HSE06 + SOC gives electrons in the conduction band of AgBi2S3Cl [No. 11] a maximum PF/τ at 300 K with a Seebeck coefficient of at least 100 μV/K in magnitude of 3.7 ×10¹⁰ W/(m K² s).
r2SCAN+rVV10 predicts that CdZn4Te4S [No. 44] has an average self-force constant of Cd of 83 N/m, an average self-force constant of Zn of 91 N/m, an average self-force constant of Te of 126 N/m and an average self-force constant of S of 130 N/m.
HSE06 + SOC predicts that electrons in the conduction band of Li2AuTl [No. 216] has a thermopower S with 1e+18 carriers/cm³ at 900 K of -1 μV/K, a thermopower S with 1e+19 carriers/cm³ at 900 K of -1 μV/K, a thermopower S with 1e+20 carriers/cm³ at 900 K of -1 μV/K and a thermopower S with 1e+21 carriers/cm³ at 900 K of 0 μV/K.
r²SCAN gives Ba2NdSbO6 [R-3] (at 300 K) an intragrain lattice thermal conductivity along a for a grain size of 100 nm of 1.4 W m-1 K-1, a grain-interior phonon thermal conductivity parallel to b at 100 nm grain size of 1.4 W m-1 K-1 and a κ_L ∥ c (within one 100 nm grain) of 1.4 W m-1 K-1.
r2SCAN+rVV10 gives AgInSnSe4 [Imma] (at 300 K) an a-axis phonon thermal conductivity κ_ph of 1.7 W m-1 K-1, a lattice thermal conductivity along [010] of 1.9 W m-1 K-1 and a κ_L along c of 1.8 W m-1 K-1. In the lab, AgInSnSe4 (alloy, I-42d) shows a thermal conductivity of 0.47 W/(m K) (295 K).
r²SCAN predicts that CuAl [No. 12] has an intraband plasma frequency Ω_p of 6.5 eV, a root mean square electron velocity on the Fermi surface of 0.96 ×10⁶ m/s, a logarithmic moment ω_ln of the Eliashberg function of 19 meV, a coupling-weighted RMS phonon energy of 26 meV, an Eliashberg function moment 2∫ω α²F(ω) dω of 160 meV² and a phonon energy ħω where cumulative λ(ω) reaches λ/2 of 18 meV.
r²SCAN gives Be2C [Fm-3m] (remark: without LO-TO splitting) a highest optical phonon frequency at Γ of 710 cm^-1.
r²SCAN predicts that lithium holmium tetraphosphate (LiHoP4O12) [No. 15] has a conduction-band Fröhlich electron–phonon coupling constant of 2.45, an electron polaron stabilization energy of 173 meV, an electron polaron mass of 0.86 m_0, a Frohlich coupling strength for holes of 12.2 and an effective longitudinal optical phonon frequency of 68 meV.
r²SCAN predicts that Ba4SnTe5 [No. 79] has an ordinary refractive index of 2.588 and a n_c of 2.524.
r²SCAN gives MgZn2S3 [No. 44] a Kurtz–Perry effective second-harmonic generation coefficient d_KP of 5.05 pm/V, a d_max for E(2ω) ∥ E(ω) of 7.21 pm/V and a Miller coefficient of 0.092 pm/V.
HSE gives the 3d5/2 core orbital of indium in ordered InAs0.75P0.25 [No. 215] an E_B measured from E_VBM of 441.26 eV.
HSE06 + SOC predicts that valence-band holes in NaSb [No. 14] has a thermopower S with 1e+18 carriers/cm³ at 300 K of 546 μV/K, a thermopower S with 1e+19 carriers/cm³ at 300 K of 349 μV/K, a thermopower S with 1e+20 carriers/cm³ at 300 K of 170 μV/K and a thermopower S with 1e+21 carriers/cm³ at 300 K of 64 μV/K.
r2SCAN+rVV10 gives K2MgSnTe4 [No. 121] an average self-force constant of K of 25 N/m, an average self-force constant of Mg of 68 N/m, an average self-force constant of Sn of 156 N/m and an average self-force constant of Te of 78 N/m.
r2SCAN + SOC gives AgVOF4 [No. 14] (remark: The holes are so heavy that they may hop rather than move in bands, which the calculation assumes) an intrinsic S at T = 900 K (DOS scattering model) of 936 μV/K.
r²SCAN predicts that PrY3S6 [No. 11] (600 K) has an ω at 50% κ_ph accumulation of 50 cm^-1 and an ω at 90% κ_ph accumulation of 125 cm^-1.
r2SCAN+U gives Ta2VO6 [C2/m] (at 300 K) a third- to second-order force ratio F_3/F_2 in percent at classical thermal displacements of 15, a percent of heat-carrying phonon scattering due to four-phonon processes of 7 and a percentage of lattice thermal conductivity from wave-like tunnelling of 6.